DFT results

tetragonal ScZrBi intermetallic [No. 139], biaxial ε∥ = -4.5%, (110) plane by MACE-MPA-0 (machine-learned potential) -> volume 22.9 Å³/atom
rhombohedral GeBi2Te4 [No. 166], uniaxially strained by -3.6% along [11-20] by DFT (LDA) -> volume 30.6 Å³/atom; vs experiment: unstrained GeBi2Te4 (R-3m): volume 29.61 Å³/atom (diffraction)
rhombohedral Mo3AsP2 [No. 155], R32 configuration, 42% heteroatomic pairs by DFT (PBEsol) -> volume 14.7 Å³/atom
cubic potassium lanthanum ruthenium oxide (K2LaRuO6) [No. 225] by WC -> volume 15.2 Å³/atom